1. tetragonal As₄MgSi₂Zn (I-4), ε_[110] = -3.6%, uniaxial: GGA-PBEsol volume 22.1 Å³ per atom
2. trigonal C₂SiTi (P3m1), at p = 3 GPa: PET-MAD-S 1.6 (machine-learned potential) volume 11.4 Å³ per atom
3. monoclinic AlGaIn₂N₄ (Cm): PET-OMat-S (machine-learned potential) volume 13.4 Å³ per atom
4. rhombohedral C₅Hf₂Si₃ (R3m): GGA-PBEsol volume 12.4 Å³ per atom
5. alpha-cesium chloride, ε_biax = +1% in the (111) plane: GGA-PBEsol volume 33.9 Å³ per atom; vs measured: unstrained CsCl (Pm-3m): volume 34.84 Å³/atom (diffraction)
6. rhombohedral ordered Si₀.₅Ge₀.₅ (R-3m), ε_biax = -0.75% in the (0001) plane: MACE-MPA-0 (machine-learned potential) volume 21.4 Å³ per atom
7. orthorhombic Ge₂NiPd (Pmn2₁), ε_[010] = +1%, uniaxial: PET-OMAD-S (machine-learned potential) volume 14.6 Å³ per atom
8. trigonal Ag₂BiCu (P3m1): GGA-PBE volume 20.6 Å³ per atom
9. zinc-blende mercury selenide, ε_biax = +0.75% in the (001) plane: r²SCAN volume 29.6 Å³ per atom; vs measured: unstrained HgSe (F-43m): volume 28.07 Å³/atom (diffraction)
10. hexagonal CdS (cadmium sulfide) (P6₃mc), at p = 4.5 GPa: Stillinger-Weber (force field) volume 23.2 Å³ per atom; vs measured: CdS (F-43m) at ambient pressure: volume 24.81 Å³/atom (diffraction)
11. orthorhombic BiSeCl (bismuth selenochloride) (Pnma): PBE+D3(BJ) volume 27.4 Å³ per atom
12. rhombohedral ordered GeS₀.₅Te₀.₅ (R3m): MACE-MPA-0 (machine-learned potential) volume 24.7 Å³ per atom
13. Mo8N5 (Cmmm): PET-OMat-S (machine-learned potential) volume 11.6 Å³ per atom
14. orthorhombic Ag₂AuIn₃ (Amm2): LDA volume 19.3 Å³ per atom
15. monoclinic InS (indium monosulfide) (C2/m), ε_biax = +1% in the (001) plane: PBE+D3(BJ) volume 23.0 Å³ per atom; vs measured: unstrained InS (Pnnm): volume 23.29 Å³/atom (diffraction)
16. tetragonal Cr₂CuS₄Sc (P4/mmm): GGA-PBE volume 16.6 Å³ per atom